First-principles data

PtCu4Ni2 (space group P-1) | r2SCAN | energy of formation -0.03 eV/atom
CdN6 (space group P21/c) | PET-OMat-S+D3(BJ) (machine-learned potential) | lowest optical phonon at the zone centre (negative if imaginary) -29.64 cm⁻¹
CSe2 (space group P4_2/mnm), at 0.5 GPa, initial structure P41212 | LDA | volume 25.0 Å³/atom
ScGaF6 (space group R-3) | RPA@r2SCAN | energy of formation -3.50 eV/atom
HgZn3Se2Te2 (space group Pmm2) | PBEsol | lowest optical phonon at the zone centre (negative if imaginary) 23.40 cm⁻¹
Ga3Al2N3Sb2 (space group Cm) | SevenNet-l3i5 (machine-learned potential) | bulk modulus 43 GPa
AuSe2Br6 (space group P-1), at 4 GPa | LDA | density of states within about 0.2 eV of the Fermi level 0.315 states/eV per atom
PbCdSe2 (space group P3m1), 2 GPa | SevenNet-l3i5 (machine-learned potential) | volume 32.9 Å³/atom
Zn5SnSe4Te2 (space group Pmm2) | PET-OMAD-S (machine-learned potential) | volume 21.4 Å³/atom
LiTaTe2 (space group P6_3/mmc) | WC (remark: without LO-TO splitting) | top optical phonon 360 cm-1
SiGeS4 (space group I-4), -3% biaxial strain in the (100) plane, other dimensions held | HSE06 | theoretical smallest direct gap 3.907 eV | energy relative to the unstrained cell 11.02 meV/atom | mean in-plane stress, positive in tension -2.525 GPa
CuAgC4N6 (space group Amm2), +2% (001) biaxial strain | r2SCAN0 | theoretical band gap 4.56 eV
HfCuGe (space group P6_3/mmc) | r2SCAN-L | energy of formation -0.41 eV/atom
CaInF6 (space group Fm-3m), -3% (001) biaxial strain | BEEF-vdW | theoretical band gap 0.00 eV
KSiO2H (space group Cmcm) | r2SCAN | mean electron mass 1.06 m_e
SbGa3Se4Te2 (space group Cm), ε_[100] = -0.8%, uniaxial | GW (G0W0 from PBEsol) | theoretical band gap 1.35 eV
Re2MoTe6 (space group C2/m), 8 GPa | r2SCAN+rVV10 | volume 22.0 Å³/atom
Hf2CuCo3 (space group P6_3/mmc) | PBEsol | net moment 0.10 μB/atom
ordered Sn3Te0.5Se0.5 (space group Pmm2), -1.6% (010) biaxial strain | PBEsol | longest distance from Sn to its first shell of neighbours 3.074 Å | strain normal to the (010) plane 0.622 %
ScAl2CNO (space group R-3m) | MACE-MPA-0+D3(BJ) (machine-learned potential) | energy of formation -1.76 eV/atom
Sr2AuSbO6 (space group C2/m) | PBEsol | shear modulus (Hill average) 39.50 GPa | Young's modulus (Hill average) 106.4 GPa | Poisson's ratio (Hill average) 0.347 | longitudinal speed of sound in a polycrystal 4.946 km/s | transverse speed of sound in a polycrystal 2.393 km/s | elastic Debye temperature 330.7 K
Fr2NaLiS2 (space group P-4m2) | PBEsol | hole mass (harmonic mean over directions) 1.244 m_e | shear modulus (Hill average) 12.17 GPa | Young's modulus (Hill average) 31.01 GPa | elastic constant C11 40.39 GPa | elastic constant C12 14.97 GPa
Sr2YTaO6 (space group P2_1/c) | PBEsol | theoretical smallest direct gap 3.896 eV; vs measured: optical gap 4.7 eV (at room temperature, from the onset of optical absorption)
anatase-type ZrO2 | LDA (remark: doubtful: it includes the strain energy of another functional's geometry) | energy of formation -3.80 eV/atom; vs measured: ZrO2 (monoclinic, P21/c): formation enthalpy -1100 kJ/mol (298 K)
Np2Te5 (space group P4_2/nmc), ε_[110] = +0.5%, uniaxial | PBEsol | density of states within about 0.4 eV of the Fermi level 1.974 states/eV per atom | spin polarisation near the Fermi level 87.47 % | energy relative to the unstrained cell 0.090 meV/atom | uniaxial stress, positive in tension 0.264 GPa
VTi3S4Te4 (space group P3m1) | r2SCAN+rVV10+SOC | net moment 0.10 μB/atom
CaSn2S3 (space group P-3m1) | HISS | elastic constant C13 45.01 GPa | elastic constant C33 98.94 GPa | elastic constant C44 47.95 GPa | Poisson's ratio (Hill average) 0.257 | longitudinal speed of sound in a polycrystal 5.078 km/s | transverse speed of sound in a polycrystal 2.903 km/s
Ni2GeSe4 (space group Fd-3m) | PBEsol | bulk modulus 82 GPa
ordered MnSe0.5Te0.5 (space group Pmmn), +2% (001) biaxial strain | PBEsol (remark: not the ground state) | density of states within about 0.2 eV of the Fermi level 0.647 states/eV per atom | spin polarisation near the Fermi level -27.38 % | largest spin moment on one atom 3.884 μB | energy relative to the unstrained cell 4.628 meV/atom | mean in-plane stress, positive in tension 2.089 GPa
TiRuNi2Si5 (space group P3m1) | r2SCAN | lattice constant a 3.824 Å | lattice constant c 9.981 Å | density 5.343 g/cm³ | mean distance to the nearest neighbour 2.349 Å
Zr2Mn6B (space group Fm-3m), magnetic configuration: parallel | AM05 | theoretical band gap 0.00 eV
LaPdSi2 (space group Cmcm) | PET-OMAD-S (machine-learned potential) (remark: without LO-TO splitting) | top optical phonon 360 cm-1